First-principles data

ZrSnO4 (space group P-3m1), (0001) biaxial strain, ε∥ = +1.5%, ε⊥ = 0 by PBE+D3(BJ) -> E(ε) − E(0) 7.097 meV atom⁻¹, direction-averaged in-plane stress σip (positive for tension) 5.669 GPa
Sc3AlN (space group Pm-3m) by MACE-MPA-0 (machine-learned potential) -> polycrystalline P-wave velocity 7.872 km/s, transverse wave speed cT in a polycrystalline solid 4.838 km/s, Debye temperature from elastic constants 616.6 K
HfZrSi2O8 (space group P2) by TPSS -> hole effective mass (harmonic mean over directions) 1.421 m₀
Bi2Sb2SeTe5 (space group Pm) by PET-MAD-S 1.6 (machine-learned potential) -> frequency of the lowest Γ-point optical mode (negative values denote imaginary frequencies) 34.77 cm⁻¹
Ba2Fe4S3Se3 (space group Amm2), +4.5% shear strain between [010] and [001] by WC (remark: doubtful) -> computed band gap 0.0 eV
CdHgSTe (space group P3m1) by Stillinger-Weber (force field) (remark: without LO-TO splitting) -> top zone-centre optical mode 328 cm⁻¹
zinc-blende ScN (space group F-43m) by PET-OMAD-S (machine-learned potential) -> shear modulus (VRH average) 49.05 GPa, Hill Young's modulus EH 132.0 GPa, stiffness matrix element C11 180.6 GPa, stiffness matrix element C12 122.8 GPa, stiffness matrix element C44 69.84 GPa
GaY3N4 (space group Pm) by r²SCAN -> electron effective mass m* 0.34 m₀
rutile SnO2, (001) in-plane biaxial strain of +1% by GGA-PBE -> computed Eg^dir 0.876 eV [measured: unstrained SnO2 (rutile, P42/mnm): band gap 3.6 eV (direct, low temperature)]
wurtzite CdSe (space group P63mc), -1.2% biaxial strain in the (0001) plane by PET-OMAD-S (machine-learned potential) -> frequency of the lowest Γ-point optical mode (negative values denote imaginary frequencies) 31.32 cm⁻¹
In (space group P6_3/mmc) by GGA-PBE -> atomic volume 28 A^3/atom [measured: In (I4/mmm): volume 26.14 Å³/atom (diffraction)]
Zn2AgBiO4 (space group Pmc2_1), (001) biaxial strain, ε∥ = +4.5%, ε⊥ = 0 by PET-OMAD-S (machine-learned potential) -> E(ε) − E(0) 30.37 meV atom⁻¹, direction-averaged in-plane stress σip (positive for tension) 7.044 GPa
HfPt2SSe5, sheet, uniaxial strain of -1% parallel to the shortest primitive vector by GGA-PBE (remark: doubtful) -> CBM depth below vacuum 4.7 eV
anti-NiAs-type NbN by r²SCAN -> DOS within ~0.2 eV of EF 0.178 states/eV per atom, avg. Fermi velocity vF 4.528 10⁵ m/s
Mg6CuS7 (space group R-3m) by MACE-MPA-0 (machine-learned potential) -> stiffness matrix element C11 90.77 GPa, stiffness matrix element C12 85.86 GPa, stiffness matrix element C13 43.12 GPa, stiffness matrix element C33 132.1 GPa, stiffness matrix element C44 -40.37 GPa
Co2NiSi6 (space group Fmmm) by GFN1-xTB (tight binding) -> atomic volume 14 A^3/atom
ZrSn2SiO8 (space group Cmm2) by GGA-PBEsol -> volumetric mass density 5.999 g/cm³, mean distance to the closest neighbouring atom 1.911 angstrom, unit-cell edge length a 6.574 angstrom, cell length b 6.596 angstrom, c-axis lattice parameter 6.189 angstrom, mean Zr-site bond distance (CN = 6) 2.077 angstrom
Zn2SSe (space group P3m1), -4.5% biaxial strain in the (0001) plane by GGA-PBE -> computed band gap 1.3 eV
LiTi8O13 (space group R-3), at 8 GPa by CHGNet 0.3.0 (machine-learned potential) -> atomic volume 10 A^3/atom
CaCu5-type YCo5 by GGA-PBEsol -> DOS within ~0.2 eV of EF 1.581 states/eV per atom, spin polarisation in the vicinity of the Fermi level -75.93 %, largest local magnetic moment (spin contribution) 1.455 Bohr magnetons [measured: ordered moment 1.77 μB (for Co, polarized neutron diffraction)]
rock-salt ZrN (space group Fm-3m), (001) in-plane biaxial strain of +1% by PET-OMAD-S (machine-learned potential) -> frequency of the lowest Γ-point optical mode (negative values denote imaginary frequencies) 470.7 cm⁻¹
RhNi3CuAl5 (space group P4mm) by GGA-PBEsol -> atomic volume 12 A^3/atom
WMoTe4 (space group P-6m2) by optB88-vdW -> computed Eg^dir 0.893 eV
Ta2AsP (space group Imm2), (001) in-plane biaxial strain of -2% by r²SCAN -> DOS within ~0.2 eV of EF 0.118 states/eV per atom, E(ε) − E(0) 16.16 meV atom⁻¹, direction-averaged in-plane stress σip (positive for tension) -7.889 GPa